When the (001) surface of Pt5PdCu6 [P2/m] (19.5 Å film) is calculated with hybrid DFT (HSE06), the calculated band gap is 0.0 eV. When PdCuBr6 [C2/m] is calculated with vdW-DF2, the calculated band gap is 0.0 eV. We ran WC on Y2LuScS6 [C2/m] and found that its calculated band gap is 0.6 eV. As measured, bulk ScBr3 (R-3) has an optical gap of 3.5 eV (p to d band edge, approximate, optical absorption). When a sheet of ScBr3 [R-3] (3 layers) is calculated with HSE12, the calculated band gap is 4.7 eV. We ran HISS on Ta₃O₇F(0 1 0) surface [Cmmm] (10.7 Å thin film) and found that its calculated band gap is 4.6 eV. We ran DFT (r2SCAN) on SnPb₃TeSSe₂ [C2/m] and found that its calculated band gap is 0.4 eV. We ran hybrid DFT (HSE06) on Pd₆SiSb₂ [P6̄2m] and found that its calculated band gap is 0.0 eV. We ran DFT (r2SCAN) on the (010) surface of BaAu4As2 [C2/m] (13.2 Å film) (remark: doubtful: the gap is so narrow that the bands may be crossed or inverted) and found that its calculated band gap is 0.1 eV. When MoTi₃C₄(112̄0) surface [R3̄m] (7.6 Å thin film) is calculated with rev-vdW-DF2, the calculated band gap is 0.0 eV. We ran DFT (r2SCAN) on PtSrBa(112̄0) surface [P3m1] (4.4 Å thin film) (remark: doubtful: the gap is so narrow that the bands may be crossed or inverted) and found that its calculated band gap is 0.1 eV. When L12 AlCu₃ is calculated with DFT-PBEsol, the calculated band gap is 0.0 eV. When scheelite-type rubidium perrhenate(0 0 1) surface (6.5 Å thin film) is calculated with DFT-PBEsol, the calculated band gap is 4.4 eV. We ran DFT-PBEsol on AgZn₇La₂ [Amm2] and found that its calculated band gap is 0.0 eV. We ran DFT (r2SCAN) on the (001) surface of Nb6WMo5 [Immm] (13.6 Å film) and found that its calculated band gap is 0.0 eV. We ran hybrid DFT (HSE06) on the (11-20) surface of RuNi3Cu2 [P3m1] (3.8 Å film) and found that its calculated band gap is 0.0 eV. When Fe (Im-3m) is measured, the band gap is 0 eV (a metal, no gap). When elemental iron [Fm3̄m] is calculated with HISS (remark: doubtful), the calculated band gap is 0.0 eV.